Computed values

At the HSE06 level, Al₃Ni₂Pt [#156] shows a calculated electronic band gap of 0.00 eV.
According to r²SCAN, InPS₂Se₂ [#1] has a Hill-averaged shear modulus GH of 12.21 GPa, a VRH Young's modulus of 30.55 GPa, a Poisson's ratio from the Hill-averaged bulk and shear moduli of 0.251, a longitudinal wave speed cL in a polycrystal of 3.120 km s⁻¹ and a shear sound speed (polycrystalline) of 1.799 km s⁻¹.
According to r²SCAN, AuPdSc₂ [#123] (remark: doubtful: the k-mesh, or the interpolation on it, may be too coarse) has a unit-cell edge length a of 3.322 Å and a unit-cell parameter c of 27.14 Å.
According to HSE06, vacancy-ordered double perovskite Cs2TeBr6 [Fm-3m] (-0.75% uniaxial strain along [001]) has an atomic volume of 39.1 Å^3/atom. When unstrained Cs2TeBr6 (Fm-3m) is measured, the volume is 35.71 Å³/atom (diffraction).
At the AM05 level, As₃Cu₄La₄P [#44] (external pressure of 3 GPa) shows a density of states N(E) averaged over approximately EF ± 0.4 eV of 0.614 states/eV per atom.
According to r2SCAN0, Be₄Mg₂Se₃Te₃ [#156] (in the Cd₂Be₄Se₃Te₃ lattice) has a calculated smallest direct gap of 3.029 eV.
At the GAM level, PbCoS2 [P4/nmm] (spins alternating (100) planes) (remark: doubtful) shows a net spin moment of 0.00 μ_B/atom.
At the HSEsol level, Hg₃SSe₅Zn₃ [#156] shows a calculated electronic band gap of 0.44 eV.